[MACE-MPA-0 (machine-learned potential)] CoCuRuTi3 (No. 139), I4/mmm atomic arrangement with 100% mixed pairs: ΔE_f = -0.39 eV/atom
[HSE06+D3] Ag2Cl6LiP (No. 146): mean atomic volume = 33.1 Å3/atom
[DFT-PBEsol] Ge3Se5Sn2 (No. 71): calculated VBM–CBM gap = 0.00 eV; vs expt.: Sn0.40Ge0.60Se (Pnma): band gap 1.05 eV (nanostructure, diffuse reflectance)
[GLLB-SC] Cd6Hg2S7Se (No. 156): electron band mass = 0.12 m0
[PBEsol+DMFT] VReFe4 (F-43m): maximum dynamically screened moment of a d shell in the paramagnetic state = 0.931 Bohr magnetons, max. d-shell μ_inst = 2.025 Bohr magnetons, quasiparticle mass enhancement = 2.114
[vdW-DF2] AlNiPdTi (No. 187), under biaxial strain of +2% in the (10-10) plane: calculated VBM–CBM gap = 0.00 eV
[DFT-r2SCAN] Al5GePt4 (No. 65): density ρ = 10.82 g/cm³, avg. NN distance r_NN = 2.588 angstrom, lattice parameter along the a axis = 4.712 angstrom, lattice constant b = 13.56 angstrom, c lattice constant = 4.744 angstrom, average Pt-site bond length (14 nearest neighbors) = 2.915 angstrom
[MACE-MPA-0+D3(BJ) (machine-learned potential)] Ag2CdSe4Si (No. 31): mean atomic volume = 25.4 Å3/atom
[DFT-PBEsol] Cl6Mg2Pb (No. 162): median optical excitation energy = 8.491 eV
[PET-OMat-S (machine-learned potential)] C6Nb5Ta (No. 38): bulk elastic modulus = 267 GPa
[DFT-r2SCAN] Ca2Co3Zn (No. 166): electronic DOS in a window of about ±0.2 eV centered on the Fermi energy = 0.424 states/eV per atom, near-E_F spin polarization = -16.80 %, max. atomic spin moment m_s = 1.548 Bohr magnetons
[DFT-PBEsol] PdAu2In6 (C2/m), Immm order: electronic DOS in a window of about ±0.4 eV centered on the Fermi energy = 0.342 states/eV per atom
[DFT (LDA)] Mg2HgZnS4 (Cm): mean atomic volume = 21.7 Å3/atom
[DFT-PBEsol] Fe5Si7 (No. 107): mean atomic volume = 12.4 Å3/atom
[PET-OMat-S (machine-learned potential)] C2N3Ti4W (No. 160): polycrystalline shear modulus in the Voigt-Reuss-Hill approximation = 152.4 GPa, Young's modulus E in the Hill approximation = 383.5 GPa, elastic stiffness coefficient c11 = 449.0 GPa, elastic stiffness coefficient c12 = 140.3 GPa, elastic stiffness coefficient c13 = 190.0 GPa, elastic stiffness coefficient c33 = 445.1 GPa
[DFT-HSE06] Br5Cs2IMo (No. 107), under biaxial strain of -0.75% in the (001) plane: net spin moment = 0.22 μB/atom